{"compound": "orthorhombic ordered Sr₀.₅Ca₀.₅AuAs", "space_group": "#51", "method": "r2SCAN", "heat of formation [eV/atom]": -1.0}
{"compound": "monoclinic Cu₄HfO₄", "space_group": "#13", "method": "r2SCAN", "atomic volume [Å³ per atom]": 13}
{"compound": "orthorhombic AlSn₂Bi", "space_group": "#31", "method": "r2SCAN+rVV10", "heat of formation [eV/atom]": 0.0}
{"compound": "triclinic ZnFeAl₂Te₆", "space_group": "#1", "method": "r2SCAN+rVV10", "atomic volume [Å³ per atom]": 28}
{"compound": "orthorhombic Mg₂CrBi", "space_group": "#63", "method": "r2SCAN+rVV10", "atomic volume [Å³ per atom]": 22}
{"compound": "triclinic CoGeS₄", "space_group": "#1", "method": "r2SCAN+rVV10", "magnetic moment per atom [μ_B/atom]": 0.0}
{"compound": "CoGaAl2", "space_group": "P42/mnm", "method": "r2SCAN", "atomic volume [Å³ per atom]": 15}
{"compound": "hexagonal ZrAs₂Se₅", "space_group": "#187", "method": "r2SCAN+rVV10", "density [g/cc]": 5.49, "formation energy with respect to competing phases [meV atom⁻¹]": 105, "cohesion energy [eV/atom]": 3.78, "DOS at EF [per eV per atom]": 0.31}
{"compound": "tetragonal MnRhAl₂", "space_group": "#139", "system": "double counting: fixed, bands: r2scan, kelvin: 600", "method": "r2SCAN+DMFT at 600 K with a fixed double counting", "minimum of the magnetic-ion character at the VBM and at the CBM (DMFT, 0 if gapless or if the gap is set by a wide band) [%]": 0.00}
{"compound": "orthorhombic AgHgSiF₇", "space_group": "#24", "method": "r2SCAN", "density [g/cc]": 5.85, "formation energy with respect to competing phases [meV atom⁻¹]": 68, "cohesion energy [eV/atom]": 3.76}
{"compound": "triclinic Sr₃BiO₅", "space_group": "#2", "method": "r2SCAN", "heat of formation [eV/atom]": -2.4}
{"compound": "stannite-type copper zinc silicon sulfide", "method": "HSE06", "magnetic moment per atom [μ_B/atom]": 0.0}
{"compound": "tetragonal Y₂AlO₄", "space_group": "#139", "method": "r2SCAN", "atomic volume [Å³ per atom]": 11}
{"compound": "triclinic MgGaIrO₅", "space_group": "#2", "method": "r2SCAN", "atomic volume [Å³ per atom]": 11}
{"compound": "rhombohedral Mn₂Fe₂Co", "space_group": "#160", "system": "(10-14) facet", "method": "r2SCAN", "surface energy [J m⁻²]": 2.1}
{"compound": "Rb2KZrSeClF4", "space_group": "P4mm", "method": "r2SCAN", "magnetic moment per atom [μ_B/atom]": 0.0}
{"compound": "trigonal Ti₅Te₆", "space_group": "#163", "system": "treated as non-magnetic", "method": "r2SCAN+rVV10", "density [g/cc]": 6.53, "cohesion energy [eV/atom]": 4.39, "DOS at EF [per eV per atom]": 0.825}
{"compound": "tetragonal SrMg₃In", "space_group": "#129", "method": "r2SCAN", "heat of formation [eV/atom]": -0.3}
{"compound": "rhombohedral copper monoselenide (CuSe)", "space_group": "#166", "method": "r2SCAN+rVV10", "atomic volume [Å³ per atom]": 20, "experiment": "CuSe (P63/mmc): volume 19.31 Å³/atom (diffraction)"}
{"compound": "AlVO3", "space_group": "R3c", "method": "r2SCANh", "heat of formation [eV/atom]": -3.0}
{"compound": "trigonal Rh₂SbTe₆", "space_group": "#164", "method": "r2SCAN+rVV10", "heat of formation [eV/atom]": -0.3}
{"compound": "orthorhombic Tl₃MnO₆", "space_group": "#73", "method": "HSE06", "bandgap calculated with the HSE06 hybrid functional [eV]": 1.00}
{"compound": "hexagonal Lu₂ZnO₄", "space_group": "#194", "method": "r2SCAN", "density [g/cc]": 8.55, "formation energy with respect to competing phases [meV atom⁻¹]": 247, "cohesion energy [eV/atom]": 6.05}
{"compound": "monoclinic Sc₆MnNi", "space_group": "#11", "method": "r2SCAN", "computed Eg [eV]": 0.0}